DFT results

With r2SCAN+D3(BJ), we obtain for Sb$_4$Te$_3$ (R$\bar{3}$m, rhombohedral) (-1.5% (0001) biaxial strain) a strain normal to the (0001) plane of 1.995 %. Calculations on WAlO4 (Cmmm) (+1.5% biaxial strain in the (001) plane, other dimensions held) with PBEsol yield a density of states within about 0.2 eV of the Fermi level of 0.231 states/eV per atom, an energy relative to the unstrained cell of 8.119 meV/atom and a mean in-plane stress, positive in tension of 8.406 GPa. With HSE06, we obtain for Ag$_7$Mg (Fmmm, orthorhombic) an energy of formation of -0.1 eV/atom. Calculations on SrAg$_2$IrF$_8$ (P2/m, monoclinic) with PBEsol yield a volume of 14 Å³/atom. With BEEF-vdW, we obtain for Mg$_6$FeCoC$_8$ (P$\bar{1}$, triclinic) a density of states within about 0.4 eV of the Fermi level of 0.215 states/eV per atom, a spin polarisation near the Fermi level of -6.05 % and a largest spin moment on one atom of 1.126 μB. Calculations on Tl$_2$MnSiSe$_4$ (I$\bar{4}$2m, tetragonal) with PBEsol yield a bulk modulus of 32 GPa. Calculations on Ti6ScInN2 (P4/mmm) with PBEsol (remark: doubtful: two programs disagree under PBEsol) yield an extinction coefficient at 589 nm of 2.659. Calculations on Ce$_2$AgAuSi$_2$ (P3m1, trigonal) (-4.5% axial strain along [1$\bar{1}$00] at fixed cross-section) with PBEsol (remark: doubtful: the average over energy may be far from the value at the Fermi level itself, and can even change the other way) yield a density of states within about 0.2 eV of the Fermi level of 2.501 states/eV per atom. Calculations on Sn$_3$O$_4$ (P2$_1$/c, monoclinic) with LAK yield a mean electron mass of 0.53 m_e. Calculations on La$_2$Cu$_2$S$_5$ (P4$_2$/m, tetragonal) with r²SCAN yield a volume of 22 Å³/atom. Calculations on WNb2S4Se2 (P3m1) with MACE-MPA-0 (machine-learned potential) (remark: doubtful: it includes the strain energy of another functional's geometry) yield an energy of formation of -0.9 eV/atom. With rev-vdW-DF2, we obtain for GeSe$_2$ (P6$_3$/mmc, hexagonal) an energy of formation of 0.0 eV/atom. Measurements on GeSe2 (phase not stated) find a formation enthalpy of -93.2 kJ/mol (single crystal, 298.15 K, mean of two discrepant calorimetric methods, uncertainty 12 kJ/mol, fluorine combustion). With r²SCAN, we obtain for Sr$_2$LuAsO$_6$ (C2/m, monoclinic) (with the lattice vectors of Sr$_2$LuSbO$_6$) a calculated smallest direct gap of 3.382 eV. Calculations on Mn$_2$Rh$_5$Cu (I4/mmm, tetragonal) with r2SCAN-L (remark: not the ground state) yield a density of states within about 0.4 eV of the Fermi level of 1.190 states/eV per atom and a largest spin moment on one atom of 3.315 μB. With rVV10, we obtain for C$_8$H$_9$NSe (P$\bar{1}$, triclinic) (-0.75% (001) biaxial strain) a mean electron mass of 1.62 m_e. Calculations on Cu$_5$NiSn$_2$ (R3m, rhombohedral) with PBEsol yield an energy of formation of 0.0 eV/atom. Calculations on CHN$_5$O$_3$ (Cc, monoclinic) (uniaxial strain ∥ [001]: -2.4%) with PET-MAD-S 1.6+D3(BJ) (machine-learned potential) yield an energy relative to the unstrained cell of 0.292 meV/atom and a uniaxial stress, positive in tension of -0.359 GPa. Calculations on Ni9Al2Si (P4/mmm) with SCAN yield a density of states within about 0.4 eV of the Fermi level of 0.874 states/eV per atom. With MACE-MPA-0 (machine-learned potential), we obtain for Co$_2$Ag$_2$Cu (R3m, rhombohedral) a bulk modulus of 127 GPa. With r²SCAN, we obtain for Ga5AlP2As4 (Pmm2) (+3.6% shear strain between [010] and [001]) a mean distance to the nearest neighbour of 2.399 Å, a shortest distance from Ga to its first shell of neighbours of 2.368 Å and a longest distance from Ga to its first shell of neighbours of 2.466 Å. Calculations on Nb$_6$MoPd (Fmmm, orthorhombic) with PBEsol yield a density of states within about 0.4 eV of the Fermi level of 0.855 states/eV per atom. Calculations on HFeOSe (Pm, monoclinic) (-2% (010) biaxial strain) with r²SCAN yield a volume of 13 Å³/atom. Calculations on CuHgF$_5$ (C2/m, monoclinic) with PBEsol yield a density of states within about 0.2 eV of the Fermi level of 0.254 states/eV per atom, a spin polarisation near the Fermi level of 27.79 % and a largest spin moment on one atom of 0.605 μB. With PET-MAD-S 1.6+D3(BJ) (machine-learned potential), we obtain for CuIn$_3$P$_2$Te$_2$ (P$\bar{4}$m2, tetragonal) a lowest optical phonon at the zone centre (negative if imaginary) of 46.69 cm⁻¹. Calculations on NiPtCuAl$_3$ (Pmm2, orthorhombic) (at 7.5 GPa) with PBEsol yield a volume of 15 Å³/atom. Calculations on Li$_9$NTe$_3$ (Pm$\bar{3}$m, cubic) with HLE16 yield a mean electronic relative permittivity of 4.657, an onset of strong absorption (10 per μm) of 4.279 eV, a reflectance at 589 nm of 15.45 %, a refractive index at 589 nm of 2.295, an extinction coefficient at 589 nm of 0.000 and a refractive index at 193 nm of 2.232. With PET-OMat-S (machine-learned potential), we obtain for Mo$_2$AuSe$_4$ (Fd$\bar{3}$m, cubic) (remark: not the ground state) an energy of formation of -0.1 eV/atom. With r²SCAN, we obtain for V$_3$WSi$_2$C$_6$ (P3m1, trigonal) (with the lattice vectors of Nb$_3$WSi$_2$C$_6$) a mean distance to the nearest neighbour of 1.991 Å and a mean distance from the V site to its 4 nearest neighbours of 2.024 Å. Calculations on ordered Ge$_{0.875}$Si$_{0.125}$ (Cm, monoclinic) (uniaxial strain ∥ [100]: +1.5%) with HSE06@PBE yield a calculated smallest direct gap of 0.817 eV. Calculations on ordered Bi$_2$S$_{1.5}$Te$_{1.5}$ (Cm, monoclinic) with HSE03 yield a calculated smallest direct gap of 0.624 eV. When Bi2S1.5Te1.5 (alloy, R-3m) is measured, the band gap is 0.2 eV (ARPES at 10-80 K). Calculations on Mn4Si7 (P-4c2) with LAK (remark: doubtful) yield a hole mass (harmonic mean over directions) of 2.431 m_e. Calculations on Co$_5$Ru$_4$ (I4/mmm, tetragonal) with r²SCAN yield a reflectance at 589 nm of 67.88 %, a refractive index at 589 nm of 3.297, an extinction coefficient at 589 nm of 4.753, a refractive index at 193 nm of 0.896 and an extinction coefficient at 193 nm of 2.163.